Calculated properties

Task: estimate the hybrid DFT (HSE06) result for ordered NiAl₀.₇₅In₁.₂₅ (P4̄3m, no. 215).
Answer: theoretical band gap 0.00 eV

Task: estimate the hybrid DFT (HSE06) result for Ca2PtH4 (I4/mmm).
Answer: theoretical band gap 0.45 eV

Q: What does evGW0@PBEsol give for Cd₂MgSe₃ (P6₃mc, no. 186)?
A: The theoretical band gap is 2.02 eV.

Task: estimate the DFT-PBEsol result for InLiRbCsH₆ (P3m1, no. 156) (+1.6% equibiaxial strain in (0001), other strain components zero).
Answer: theoretical band gap 1.42 eV

Task: estimate the optB88-vdW result for LiAg3I4 (I-42m).
Answer: theoretical band gap 1.86 eV

Q: What does hybrid DFT (HSE06) give for CsInBr2 (R-3m)?
A: The theoretical band gap is 3.33 eV.

Q: What does hybrid DFT (HSE06) give for AlNaSi (P6̄m2, no. 187)?
A: The theoretical band gap is 0.00 eV.
When AlNaSi (P4/nmm) is measured, the band gap is 0 eV (a metal, no gap).

Task: estimate the optB88-vdW result for WNb₂CN₂ (Amm2, no. 38) ([010]–[001] shear strain: +4.5%).
Answer: theoretical band gap 0.00 eV

Task: estimate the DFT-PBEsol result for Sn₂TiSc₃N₂ (P3m1, no. 156).
Answer: theoretical band gap 0.00 eV

Q: What does HISS give for Au₂Pt₂Mo (P3̄m1, no. 164) (uniaxial strain ε = +2% along [11̄00])?
A: The theoretical band gap is 0.00 eV.

Q: What does r²SCAN0 give for InAl₂Y₃N₆ (C2/m, no. 12) (with the lattice vectors of Y₃Sc₂InN₆)?
A: The theoretical band gap is 3.15 eV.

Q: What does DFT (r2SCAN) give for SnCdBa (Imm2, no. 44)?
A: The theoretical band gap is 0.00 eV.